{"formula": "triclinic HgHI", "sg": "P1", "xc": "optB88-vdW", "calculated minimum direct band gap [eV]": 2.070}
{"formula": "cubic GaAuHf", "sg": "F4̄3m", "xc": "HSE06", "calculated minimum direct band gap [eV]": 1.307}
{"formula": "monoclinic Sn₂Zn₂As₃Sb", "sg": "C2", "xc": "HISS", "calculated minimum direct band gap [eV]": 0.869, "hole eff. mass (directional harmonic avg.) [m_e]": 0.113}
{"formula": "monoclinic ordered Sn₀.₂₅Ge₀.₇₅S", "sg": "Pm", "case": "in the SnGe₃Se₄ lattice", "xc": "GW (G0W0 from PBEsol)", "calculated minimum direct band gap [eV]": 2.046, "experiment": "Sn0.25Ge0.75S (Pnma): smallest direct gap = 1.43 eV (nanostructure, diffuse reflectance)"}